Simulation summary

r2SCAN run on Ba2NbS6Ti (R-3m, no. 166) finished: band gap pressure coefficient = -29.8 meV/GPa, computed change in band gap per unit volumetric strain = 1.78 eV, computed dE_g^dir/d ln V = 1.12 eV, bulk modulus under hydrostatic loading = 59.8 GPa
r2SCAN+U run on Sr3LaTi2O8 (P1) finished: band gap pressure coefficient = -49.2 meV/GPa, computed change in band gap per unit volumetric strain = 6.36 eV, bulk modulus under hydrostatic loading = 129 GPa
r2SCAN run on Nb2CoIrSn2 (Pm) finished: band gap pressure coefficient = 1.5 meV/GPa, computed change in band gap per unit volumetric strain = -0.27 eV, computed dE_g^dir/d ln V = -0.27 eV, bulk modulus under hydrostatic loading = 176 GPa
r2SCAN run on Ba3In2O6 (I4/mmm, no. 139) finished: band gap pressure coefficient = 16.0 meV/GPa, computed change in band gap per unit volumetric strain = -1.60 eV, bulk modulus under hydrostatic loading = 100 GPa
r2SCAN+U run on FeIn2O6Sn (P1, no. 1) finished: band gap pressure coefficient = 4.7 meV/GPa, computed change in band gap per unit volumetric strain = -0.78 eV, computed dE_g^dir/d ln V = -0.89 eV, log-log slope of magnetic moment versus volume = 0.01, bulk modulus under hydrostatic loading = 167 GPa
r2SCAN run on GeLi2S4Sr (I-42m, no. 121) finished: band gap pressure coefficient = -21.9 meV/GPa, computed change in band gap per unit volumetric strain = 0.96 eV, computed dE_g^dir/d ln V = 0.96 eV, bulk modulus under hydrostatic loading = 43.8 GPa
r2SCAN+U run on CaO20Ti11 (P-1, no. 2) finished: band gap pressure coefficient = -30.9 meV/GPa, computed change in band gap per unit volumetric strain = 4.40 eV, log-log slope of magnetic moment versus volume = 0.28, bulk modulus under hydrostatic loading = 142 GPa
r2SCAN run on Ca2P2Zn (Cmc21, no. 36) finished: band gap pressure coefficient = -25.0 meV/GPa, computed change in band gap per unit volumetric strain = 1.43 eV, computed dE_g^dir/d ln V = 0.58 eV, bulk modulus under hydrostatic loading = 57.4 GPa
r2SCAN run on Si7Tc4 (P-4c2, no. 116) finished: band gap pressure coefficient = 2.0 meV/GPa, computed change in band gap per unit volumetric strain = -0.43 eV, computed dE_g^dir/d ln V = -1.82 eV, bulk modulus under hydrostatic loading = 219 GPa
r2SCAN+U run on AsCrO6Sn (P42nm, no. 102) finished: band gap pressure coefficient = 32.3 meV/GPa, computed change in band gap per unit volumetric strain = -7.24 eV, computed dE_g^dir/d ln V = -7.56 eV, log-log slope of magnetic moment versus volume = 0.15, bulk modulus under hydrostatic loading = 224 GPa
r2SCAN run on NaAgZr2F11 (P-1) finished: band gap pressure coefficient = -17.5 meV/GPa, computed change in band gap per unit volumetric strain = 0.45 eV, computed dE_g^dir/d ln V = 0.92 eV, log-log slope of magnetic moment versus volume = -0.08, bulk modulus under hydrostatic loading = 25.5 GPa
r2SCAN+rVV10 run on rock-salt CaTe (Fm-3m) finished: band gap pressure coefficient = -67.8 meV/GPa, computed change in band gap per unit volumetric strain = 2.82 eV, computed dE_g^dir/d ln V = 1.42 eV, bulk modulus under hydrostatic loading = 41.6 GPa; vs experiment: bulk modulus 42 GPa (rock-salt)
r2SCAN+rVV10 run on BaNa3Sb3Sr2 (Amm2, no. 38) finished: band gap pressure coefficient = -29.4 meV/GPa, computed change in band gap per unit volumetric strain = 0.92 eV, computed dE_g^dir/d ln V = 0.92 eV, bulk modulus under hydrostatic loading = 31.3 GPa
r2SCAN run on perovskite KZnF3 (Pm-3m) finished: band gap pressure coefficient = 32.1 meV/GPa, computed change in band gap per unit volumetric strain = -2.72 eV, computed dE_g^dir/d ln V = -8.78 eV, bulk modulus under hydrostatic loading = 84.7 GPa; vs experiment: bulk modulus 79.97 GPa (perovskite, 295 K, adiabatic, ultrasonic pulse)
r2SCAN+U run on FeO3Ti (Cc, no. 9) finished: band gap pressure coefficient = -13.7 meV/GPa, computed change in band gap per unit volumetric strain = 2.43 eV, computed dE_g^dir/d ln V = 2.83 eV, log-log slope of magnetic moment versus volume = 0.05, bulk modulus under hydrostatic loading = 178 GPa; vs experiment: FeO3Ti (R-3): bulk modulus 181 GPa (powder, synchrotron X-ray diffraction in a multi-anvil press)
r2SCAN run on Cl9In2Nb3 (C2/m, no. 12) finished: band gap pressure coefficient = -54.0 meV/GPa, computed change in band gap per unit volumetric strain = 0.67 eV, computed dE_g^dir/d ln V = 0.71 eV, bulk modulus under hydrostatic loading = 12.5 GPa
r2SCAN+U+rVV10 run on Cl3FrTi (C2/m, no. 12) finished: band gap pressure coefficient = -73.0 meV/GPa, computed change in band gap per unit volumetric strain = 1.44 eV, computed dE_g^dir/d ln V = 1.19 eV, log-log slope of magnetic moment versus volume = 0.02, bulk modulus under hydrostatic loading = 19.7 GPa
r2SCAN+rVV10 run on Ba6S3Se2Te (C2/m, no. 12) finished: band gap pressure coefficient = -53.8 meV/GPa, computed change in band gap per unit volumetric strain = 2.23 eV, computed dE_g^dir/d ln V = 2.23 eV, bulk modulus under hydrostatic loading = 41.4 GPa
r2SCAN run on O3ScY (Ibca, no. 73) finished: band gap pressure coefficient = 16.4 meV/GPa, computed change in band gap per unit volumetric strain = -2.66 eV, computed dE_g^dir/d ln V = -2.86 eV, bulk modulus under hydrostatic loading = 162 GPa
r2SCAN+rVV10 run on InRb3S3 (C2/m, no. 12) finished: band gap pressure coefficient = 94.7 meV/GPa, computed change in band gap per unit volumetric strain = -2.01 eV, computed dE_g^dir/d ln V = -1.96 eV, bulk modulus under hydrostatic loading = 21.2 GPa
r2SCAN run on Ag2CuPSe4 (I-4, no. 82) finished: band gap pressure coefficient = 40.4 meV/GPa, computed change in band gap per unit volumetric strain = -2.32 eV, computed dE_g^dir/d ln V = -2.32 eV, bulk modulus under hydrostatic loading = 57.5 GPa
r2SCAN+rVV10 run on CrSBr (Pmmn) finished: band gap pressure coefficient = -66.8 meV/GPa, computed change in band gap per unit volumetric strain = 1.52 eV, computed dE_g^dir/d ln V = 1.30 eV, log-log slope of magnetic moment versus volume = 0.11, bulk modulus under hydrostatic loading = 22.8 GPa; vs experiment: bulk modulus 17.1 GPa (with a fitted pressure derivative of 12.6, at room temperature, by x-ray diffraction under pressure, on a powder)
r2SCAN+U run on O8V3Zn2 (C2/m, no. 12) finished: band gap pressure coefficient = -6.6 meV/GPa, computed change in band gap per unit volumetric strain = 1.03 eV, computed dE_g^dir/d ln V = 1.05 eV, log-log slope of magnetic moment versus volume = 0.45, bulk modulus under hydrostatic loading = 156 GPa
r2SCAN+U run on FeGaIrO6 (P-31c, no. 163) finished: band gap pressure coefficient = -10.4 meV/GPa, computed change in band gap per unit volumetric strain = 1.93 eV, computed dE_g^dir/d ln V = 1.93 eV, log-log slope of magnetic moment versus volume = 0.29, bulk modulus under hydrostatic loading = 185 GPa
r2SCAN+U run on CoF4Li (P21/c, no. 14) finished: band gap pressure coefficient = -1.5 meV/GPa, computed change in band gap per unit volumetric strain = 0.10 eV, computed dE_g^dir/d ln V = 0.06 eV, log-log slope of magnetic moment versus volume = 0.03, bulk modulus under hydrostatic loading = 68.3 GPa
r2SCAN+U run on MoO7P2 (Pa-3, no. 205) finished: band gap pressure coefficient = 17.5 meV/GPa, computed change in band gap per unit volumetric strain = -2.09 eV, computed dE_g^dir/d ln V = -2.75 eV, log-log slope of magnetic moment versus volume = 0.06, bulk modulus under hydrostatic loading = 119 GPa
r2SCAN+rVV10 run on GaSiTe (R-3m, no. 166) finished: band gap pressure coefficient = -156 meV/GPa, computed change in band gap per unit volumetric strain = 4.82 eV, bulk modulus under hydrostatic loading = 30.8 GPa
r2SCAN run on pyrite-type RuS2 finished: band gap pressure coefficient = -2.6 meV/GPa, computed change in band gap per unit volumetric strain = 0.47 eV, computed dE_g^dir/d ln V = -0.14 eV, bulk modulus under hydrostatic loading = 183 GPa
r2SCAN run on AlGa3N4 (P-43m, no. 215) finished: band gap pressure coefficient = 36.5 meV/GPa, computed change in band gap per unit volumetric strain = -7.31 eV, computed dE_g^dir/d ln V = -7.31 eV, bulk modulus under hydrostatic loading = 200 GPa
r2SCAN+rVV10 run on C3H10Cu2N14 (P-1, no. 2) finished: band gap pressure coefficient = -2.1 meV/GPa, computed change in band gap per unit volumetric strain = 0.04 eV, computed dE_g^dir/d ln V = 0.02 eV, log-log slope of magnetic moment versus volume = 0.05, bulk modulus under hydrostatic loading = 17.7 GPa
r2SCAN+rVV10 run on KP (P212121, no. 19) finished: band gap pressure coefficient = 62.5 meV/GPa, computed change in band gap per unit volumetric strain = -1.42 eV, computed dE_g^dir/d ln V = -1.42 eV, bulk modulus under hydrostatic loading = 22.8 GPa
r2SCAN run on Na3Ca2OsO6 (C2/m) finished: band gap pressure coefficient = -8.6 meV/GPa, computed change in band gap per unit volumetric strain = 0.71 eV, computed dE_g^dir/d ln V = 1.09 eV, log-log slope of magnetic moment versus volume = 0.01, bulk modulus under hydrostatic loading = 82.4 GPa